1. (110) Hf₅CN₄ surface in I4/m, #87, 20.4 Å film: GGA-PBE mean distance to the nearest neighbour 2.220 Å, distance between the film's outermost nuclei 19.33 Å, shortest distance between two atoms 2.068 Å
2. (010) Bi₂Ca surface in Cmcm, #63, 8.4 Å film: DFT-LDA (remark: doubtful) density of states within about 0.2 eV of the Fermi level 0.288 states/eV per atom
3. (001) r-Al₂Ti surface, 12.2 Å film: vdW-DF-cx density of states within about 0.2 eV of the Fermi level 0.481 states/eV per atom
4. Ag₄Br₃Cl in P4̄3m, #215: r²SCAN longitudinal speed of sound in a polycrystal 2.672 km/s, transverse speed of sound in a polycrystal 0.633 km/s, elastic Debye temperature 69.69 K
5. (112̄0) AlGaP₂ surface in P3m1, #156, 7.6 Å film: SCAN (remark: doubtful: it includes the strain energy of another functional's geometry) surface energy 0.90 J/m2
6. SnTiS₂Se₂ in P3m1, #156, indium on the tin site, 1 in 4: optB88-vdW density of states within about 0.4 eV of the Fermi level 0.266 states/eV per atom
7. WSSe in P6̄m2, #187, arsenic on the sulfur site, 1 in 8: PBE+D3(BJ) lattice constant a 3.232 Å, lattice constant c 12.33 Å, mean distance from the doped site to its 3 nearest neighbours 2.543 Å, change in volume per atom -0.025 %
8. anhydrite (CaSO4) in Cmcm: r²SCAN lattice constant a 7.006 Å, lattice constant b 6.204 Å, lattice constant c 7.012 Å; vs lab value: a = 6.992, b = 6.241, c = 7 Å (diffraction, on the paper's own axes)
9. AlGaNP in R3m, #160: PBE+D4 density of states within about 0.2 eV of the Fermi level 0.157 states/eV per atom, mean Fermi velocity 4.772 10⁵ m/s
10. TiBiScRuO6 in R3: GGA-PBEsol energy of mixing from TiBiSc2O6 and TiBiRu2O6 in the R3 structure -8.152 meV/atom
11. MgZnO2 in P3m1, Al substituting for Zn, 1 in 9: GGA-PBE lattice constant a 3.297 Å, lattice constant c 5.210 Å, mean distance from the doped site to its 4 nearest neighbours 1.815 Å, change in volume per atom 0.064 %
12. SnAu₂Sc₂Ge in P4̄m2, #115, neutral tin self-interstitial, 24-atom cell, from the pure elements: r²SCAN formation energy 2.56 eV
13. manganese selenide in R3̄m, #166, neutral vacancy on the manganese sublattice, 28-atom cell, Mn-rich: GGA-PBEsol (remark: doubtful) formation energy 0.09 eV
14. ZnMgGe₂O₆ in Cm, #8: GGA-PBEsol mean electron effective mass 0.30 m_e
15. PZT 50/50 in P4mm, #99: MACE-MPA-0+D3(BJ) (machine-learned potential) volume 13.8 Å³/atom
16. IrPtSi2 in P21/m, (010) surface, 3.5 Å film: PW91 surface energy 1.49 J/m2
17. GeSiO4 in P321: SevenNet-l3i5 (machine-learned potential) formation energy -2.19 eV/atom
18. (001) dicalcium cuprate surface in Immm, #71, 6.0 Å film: GGA-PBEsol surface energy 0.85 J/m2
19. Zn₅MgO₆ in P3m1, #156, nitrogen on the oxygen site (site 5 of 6), 16.7% N: GGA-PBEsol (remark: doubtful) net spin moment of the cell 0.177 μB, largest spin moment on one atom 0.095 μB
20. IrZr₂ in I4/mcm, #140, silver on the iridium site, 1 in 8: DFT-LDA (remark: doubtful: it includes the strain energy of another functional's geometry) substitution energy 1.96 eV
21. In2AlP2As in Cm, (010) surface, 10.3 Å film: DFT-LDA theoretical smallest direct gap 1.192 eV
22. 1T-tantalum disulfide, atomically thin sheet, 2 layers: GGA-PBE work function 5.13 eV; vs lab value: TaS2 (P-3m1): work function 5.2 eV
23. WSeTe in P-6m2: r2SCAN+D3(BJ) lattice constant a 3.409 Å, lattice constant c 13.63 Å
24. IrWO₄ in Cmmm, #65: PET-OMAD-S (machine-learned potential) volume 11.0 Å³/atom
25. Cd2HgZn2S5 in R3m: Stillinger-Weber (force field) elastic constant C44 29.45 GPa, Poisson's ratio (Hill average) 0.304, longitudinal speed of sound in a polycrystal 4.883 km/s, transverse speed of sound in a polycrystal 2.590 km/s, elastic Debye temperature 304.2 K
26. Al₂ScYN₄ in Cmmm, #65: GGA-PBEsol density 4.650 g/cm³, mean distance to the nearest neighbour 2.189 Å, lattice constant a 6.273 Å, lattice constant b 8.859 Å, lattice constant c 3.134 Å, mean distance from Sc to its 6 nearest neighbours 2.163 Å
27. SnSr₂SbP₂ in P4mm, #99: PET-OMat-S (machine-learned potential) shear modulus (Hill average) 22.26 GPa, Young's modulus (Hill average) 56.32 GPa, elastic constant C11 67.97 GPa, elastic constant C12 38.24 GPa, elastic constant C13 11.44 GPa, elastic constant C33 101.6 GPa
28. (010) tantalum pentoxide surface in Cmmm, #65, 13.1 Å film: GGA-PBE electron affinity 4.67 eV; vs lab value: Ta2O5 (phase not stated): electron affinity 3.2 eV
29. Mo₃WS₈ in Pmm2, #25, antimony on the molybdenum site (site 3 of 3), 1 in 6: PBE+D3(BJ) lattice constant a 3.231 Å, lattice constant b 11.94 Å, lattice constant c 5.608 Å, mean distance from the doped site to its 6 nearest neighbours 2.530 Å, change in volume per atom 4.158 %
30. PtSnS₄ in P2/m, #10, atomically thin sheet, 2 layers: PBE+D3(BJ) mean electron effective mass 0.67 m_e
31. (010) hafnium germanate surface in Cmmm, #65, 6.7 Å film: GGA-PBEsol ionization energy 7.58 eV
32. Sn₂GeSiO₈ in C2/m, #12, indium on the tin site, 1 in 6: DFT-LDA lattice constant a 9.045 Å, lattice constant b 5.983 Å, lattice constant c 4.537 Å, mean distance from the doped site to its 6 nearest neighbours 2.097 Å, change in volume per atom 0.945 %